First-principles data

compound & space group & experimental value & theory & cell volume per atom [A^3/atom] \\
\hline
barium fluorosilicate (BaSiF$_{6}$) & R$\bar{3}$m & volume 13.08 Å³/atom (diffraction) & r2SCAN meta-GGA & 13.1 \\
Cs$_{3}$Y$_{2}$I$_{9}$ & R$\bar{3}$c & Cs3Y2I9 (P63/mmc): volume 46.51 Å³/atom (diffraction) & r2SCAN meta-GGA & 47.5 \\
Ca12CuMg5Ir6O36 & P-1 & - & r2SCAN meta-GGA & 11.4 \\
Mn$_{2}$Co$_{5}$Si$_{12}$ & P4/mmm & - & r2SCAN meta-GGA & 12.4 \\